According to r²SCAN+rVV10, AsCdP [I212121] has a shear modulus G of 26 GPa and a modulus of elasticity of 66 GPa.
At the r²SCAN+rVV10 level, GeSe2Sn [Pmc21] shows a total magnetic moment per atom of 0.00 μB per atom.
According to r²SCAN+rVV10, CdCsLiTe2 [I-4m2] has a total magnetic moment per atom of 0.00 μB per atom.
According to r2SCAN, LaCeN2 [R-3m] has a shear modulus G of 73 GPa and a modulus of elasticity of 183 GPa.
Experiment gives NbSe2 (P63/mmc) a density of 6.3 g/cm³ (hexagonal, 298 K). According to r²SCAN+rVV10, 2H-NbSe2 has a D_calc of 6.12 g/cm³, a decomposition energy (negative if stable) of -47 meV per atom, a cohesive energy of 5.04 eV/atom and a Fermi-level density of states of 0.28 per eV per atom.
Experimentally, Ni2O4Si (Fd-3m) has a density of 5.346 g/cm³ (spinel, from X-ray cell). At the HSE06 level, gamma-Ni2O4Si shows a calculated lowest direct bandgap of 4.98 eV, a D_calc of 5.34 g/cm³ and a decomposition energy (negative if stable) of 17 meV per atom.
According to the RPA on the bulk modulus (on r²SCAN's orbitals), Hf2Si2Zr [Pmc21] has a B_RPA of 147.4 GPa.
According to HSE06, BClMg2N2 [C2/c] has a calculated bandgap energy of 4.75 eV.
According to r2SCAN, Be4O7Sb [F-43m] has a shear modulus G of 95 GPa and a modulus of elasticity of 244 GPa.
At the r2SCAN level, GeNi2Pb [Pbcm] shows a formation energy from the elements of -0.08 eV/atom.
At the r2SCAN level, Al2C2Th3 [I4/mmm] shows an atomic volume of 21.1 Å³/atom.
At the r2SCAN level, the (131) surface of TiNb2C2 [C2/m] shows a work function φ of 3.89 eV.
At the r²SCAN+DMFT at 600 K with a fixed double counting, paramagnetic level, Fe4Si7Ta4 [I4/mmm] shows a PM-state E_gap (DMFT) of 0.0 eV, a correlation-induced mass enhancement calculated with DMFT of 1.35, a DMFT Sommerfeld coefficient per mole of formula units of 36.1 mJ/(mol K²), an instantaneous local moment (DFT+DMFT) of 1.648 μB and a DMFT persistent local moment of 0.36 μB.
In experiments on CuAlO2 (R-3m), the bulk modulus is 200 GPa (high-pressure X-ray diffraction). According to r²SCAN+U+rVV10, 2H-CuAlO2 [P63/mmc] has a B0 of 189 GPa.
According to r2SCAN, NiAs-type ScTe [P63/mmc] has a calculated bandgap energy of 0.00 eV.
In experiments on CdGa2Se4 (I-4), the band gap is 2.43 eV. At the HSE06 level, defect chalcopyrite CdGa2Se4 shows a calculated bandgap energy of 2.40 eV.
At the r²SCAN+rVV10 level, Bi6PbTe10 [R-3m] shows a total magnetic moment per atom of 0.00 μB per atom.
According to r2SCAN, Chevrel phase CaMo6Se8 has an atomic volume of 21.1 Å³/atom.
According to r²SCAN+DMFT at 600 K, Ni5SiO4(BO3)2 [Pnma] (double counting: following, bands: r2scan, kelvin: 600) has a fraction of states at the poorer edge of the gap from a single magnetic species in dynamical mean-field theory of 50 %.
At the HSE06 level, BeNa2Se2 [Ibam] shows a calculated lowest direct bandgap of 3.89 eV.
At the r2SCAN level, LiLa4CuO8 [Cmmm] shows a calculated bandgap energy of 1.10 eV.
According to r²SCAN+rVV10, AgSbTe [C2/m] has a D_calc of 7.07 g/cm³, a decomposition energy (negative if stable) of 50 meV per atom, a cohesive energy of 2.83 eV/atom and a Fermi-level density of states of 0.22 per eV per atom.
At the HSE06 level, colquiriite-type CaF6LiV shows a formation energy from the elements of -3.57 eV/atom.
According to r2SCAN, N8Sc5Zr3 [R-3m] has a total magnetic moment per atom of 0.00 μB per atom.